Calculated properties

Crystal & Symmetry & Case & Functional & Remark & Result & experimental value \\
\hline
Se & P3121 & -1.5% biaxial strain in the (0001) plane & PBE+D3(BJ) & - & strain normal to the (0001) plane 0.849 % & - \\
tetragonal Ba$_{2}$Ca$_{2}$CdO$_{8}$Pd$_{3}$ & P4/mmm & - & revPBE & doubtful: it includes the strain energy of another functional's geometry & formation energy -1.4 eV per atom & - \\
tetragonal barium titanium tin oxide (Ba$_{2}$TiSnO$_{6}$) & P4/mmm & +3% (001) biaxial strain & RPBE & doubtful & hole mass (harmonic mean over directions) 1.162 m_e & - \\
cubic cadmium gallium nitride (Cd$_{3}$GaN) & Pm$\bar{3}$m & - & PET-OMAD-S (machine-learned potential) & - & lowest optical phonon at the zone centre (negative if imaginary) 15.54 cm⁻¹ & - \\
HfMn3Fe3SiGe5 & P2 & +1.6% biaxial strain in the (100) plane & DFT (PBEsol) & - & net magnetic moment 0.8 μB per atom & - \\
trigonal ordered SnS$_{1.5}$Se$_{0.5}$ & P3m1 & +2% (0001) biaxial strain & PET-OMat-S+D3(BJ) (machine-learned potential) & - & energy relative to the unstrained cell 7.030 meV/atom; mean in-plane stress, positive in tension 2.421 GPa & - \\
Sc4N3F3 & C2 & - & DFT (PBEsol) & - & volume 13 Å³ per atom & - \\
orthorhombic Hf$_{2}$N$_{2}$S & Immm & - & r2SCAN meta-GGA & - & calculated smallest direct gap 2.503 eV & - \\
h-ScN & P63/mmc & - & MS2 & - & formation energy -1.9 eV per atom & ScN (Fm-3m): formation enthalpy = -75 kcal/mol (298 K) \\
vacancy-ordered double perovskite Cl$_{6}$K$_{2}$Ti & - & - & DFT (PBEsol) & doubtful & hole mass (harmonic mean over directions) 1.357 m_e & - \\
rhombohedral titanium molybdenum carbide (Ti$_{4}$MoC$_{5}$) & R$\bar{3}$m & - & PET-OMat-S (machine-learned potential) & - & volume 10 Å³ per atom & - \\
rhombohedral aluminum gallium oxide (AlGaO$_{3}$) & R3c & - & r2SCANh & - & calculated smallest direct gap 5.717 eV & AlGaO3 (alloy, R-3c): band gap = 6.45 eV (film, XPS energy-loss onset) \\